Simulation summary

HSE06@PBE gives a (010) slab of ordered Al₀.₅Ga₀.₅As in Cm (17.9 Å thick layer) a calculated band-gap energy of 1.85 eV.

r2SCAN meta-GGA gives ScInAlN3 in P-3m1 an a-axis lattice constant of 3.125 Å and a c-axis length of 15.27 Å.

PET-OMAD-S+D3(BJ) (machine-learned potential) predicts that Hf₂Sn₃S₇Se₃ in P3m1 has a K_0 of 45 GPa.

DFT (PBE) gives a neutral Hg-site vacancy (next to 1 S and 3 Se) in ordered Hg₀.₅Zn₀.₅S₀.₇₅Se₀.₂₅ in P3m1 (32-atom supercell) a calculated largest gap near E_F of 0.447 eV and a calculated ε(lowest unoccupied) − ε(highest occupied) of 0.000 eV.

HSE06@PBE predicts that GaAlO₃ in R3c has a calculated band-gap energy of 5.31 eV. Experimentally, GaAlO3 (alloy, R-3c) has a band gap of 6.45 eV (film, XPS energy-loss onset).

DFT (PBEsol) gives a neutral Nb-site vacancy (next to 2 C and 4 N) in TiNb₄CN₄ in C2/m (30-atom supercell) a density of electronic states g(E) within roughly 0.4 eV on either side of the Fermi level of 0.383 states/eV per atom.

DFT-LDA predicts that a (0001) slab of PaPt₃ in P6₃/mmc (7.5 Å thick layer) (remark: doubtful: it includes the strain energy of another functional's geometry) has a surface energy per unit area of 1.66 J/m^2.

DFT (PBEsol) gives a (112̄0) slab of Lu₂PBi in R3̄m (6.0 Å thick layer) a surface energy per unit area of 1.34 J/m^2.

DFT (PBEsol) gives rock salt lithium bromide in Fm3̄m a volume of 19.8 Å^3/atom. Experimentally, it has a volume of 20.81 Å³/atom (diffraction).

revPBE+D3 gives a (110) slab of CsCl-type cesium iodide in Pm3̄m (9.9 Å thick layer) (remark: doubtful: it includes the strain energy of another functional's geometry) a surface energy per unit area of 0.25 J/m^2.

DFT-LDA gives a (100) film of Li2VO2F (about 9 Å thick (on the ordered crystal's own axes), with Ni for the outermost V) a workfunction of 4.14 eV.

DFT (PBEsol) gives a neutral native S interstitial in ordered CdS₀.₈Se₀.₂ in R3m (pure-element reservoirs, 30-atom supercell) (remark: doubtful: it relaxed to a cell whose proportions differ from the given one's by over 8%) a defect formation enthalpy ΔH_f of 1.39 eV.

DFT (PBE) predicts that a (100) slab of D023 zirconium trialuminide in I4/mmm (8.0 Å thick layer) has a workfunction of 4.25 eV. Measurements on ZrAl3 (phase not stated) find a work function of 3.31 eV (1400 K, approximate).

DFT (PBEsol) gives NiFe in Fmmm a density of electronic states g(E) within roughly 0.4 eV on either side of the Fermi level of 1.004 states/eV per atom, a spin polarization around the Fermi energy of -31.50 % and a largest atomic spin magnetic moment of 2.586 Bohr magnetons. As measured, Fe0.5Ni0.5 (alloy, Fm-3m) has an ordered moment of 2.54 μB (single crystal, for Fe, 300 K, disordered, neutron scattering).

DFT (PBEsol) predicts that a neutral As-on-Sb antisite in ordered Ga₀.₅In₀.₅As₀.₅Sb₀.₅ in Pmm2 (pure-element reservoirs, 32-atom supercell) has a defect formation enthalpy ΔH_f of -0.34 eV.

revPBE gives a (100) slab of ZrWTe₈ in P422 (6.5 Å thick layer) (remark: doubtful: it includes the strain energy of another functional's geometry) a surface energy per unit area of 0.07 J/m^2.

RPBE predicts that Cd substituting for Al in In2GaAlN4 in Pm (1 in 4) (remark: doubtful) has a cell spin magnetic moment of 0.020 Bohr magnetons and a largest atomic spin magnetic moment of 0.001 Bohr magnetons.

DFT (PBE) predicts that S substituting for Sb (next to 2 Al, 1 Ga and 1 In) in ordered In₀.₂₅Ga₀.₂₅Al₀.₅As₀.₅Sb₀.₅ in Pm (12.5% S-doped, at a (001) biaxial strain of +1.2% (ordered structure's axes)) has an a-axis lattice constant of 7.405 Å, a lattice parameter b of 4.358 Å, a c-axis length of 7.550 Å, an average distance from the dopant site to its 4 nearest neighbors of 2.610 Å and a per-atom volume change ΔV/V_0 of -0.658 %.

DFT-LDA gives a neutral In-on-As antisite (next to 4 In) in In2GaPAs2 in P3m1 (24-atom cell, from the pure elements) (remark: doubtful: it includes the strain energy of another functional's geometry) a defect formation enthalpy ΔH_f of 1.52 eV.

DFT (PBE) gives a (010) slab of ZrTiN in Cmmm (15.4 Å thick layer) a surface energy per unit area of 2.43 J/m^2.

DFT (PBE) gives a (010) slab of V₂HfTa₂C₅ in Imm2 (6.6 Å thick layer) a workfunction of 3.66 eV.

DFT (PBEsol) gives a (001) slab of scheelite-type zirconium germanate (5.3 Å thick layer) a calculated E_g (direct) of 3.839 eV.

optB88-vdW gives a sheet of HfZrS2Te2 in Pm (1 layer) a formation energy from the elements of -1.27 eV atom⁻¹.

PBE+rVV10L+U predicts that Au substituting for Cr in SrCrO₂ in P4/mmm (1 of 8 replaced) (remark: doubtful: the moment doesn't fit the electron count, so bands are partly filled on this k-mesh) has a cell spin magnetic moment of 3.889 Bohr magnetons and a largest atomic spin magnetic moment of 3.595 Bohr magnetons.

DFT (PBE) gives wurtzite cadmium sulfide a volume of 25.9 Å^3/atom. When it is measured, the volume is 25.12 Å³/atom (diffraction).

PBE+D3(BJ) predicts that Re substituting for Mo in WMoSe4 in P-6m2 (1 in 4) has a substitution energy of 1.74 eV.

DFT-LDA predicts that the (0001) surface of TaW3 in R-3m (5.6 Å film) (remark: doubtful: it includes the strain energy of another functional's geometry) has a surface energy per unit area of 3.98 J/m^2.

PBE+D3 predicts that GaBAl₄N₆ in Cm has a harmonic average of the effective mass of holes over crystal directions of 0.753 m_e.

DFT-LDA gives a (112̄0) slab of PbCdSeTe in R3m (4.2 Å thick layer) an electron affinity (EA) of 3.92 eV.

DFT-LDA gives the (111) surface of Ag3Pt in Pm-3m (9.3 Å film) (remark: doubtful) a density of electronic states g(E) within roughly 0.2 eV on either side of the Fermi level of 0.371 states/eV per atom.

DFT (PBE) gives Mg₂Pb (magnesium plumbide) in Fm3̄m a density of electronic states g(E) within roughly 0.2 eV on either side of the Fermi level of 0.110 states/eV per atom.

PBE+D3(BJ) predicts that a 2D sheet of ordered MoS₀.₅Se₁.₅ in Pmn2₁ (2L) has an energy of cleavage of 0.57 J/m^2.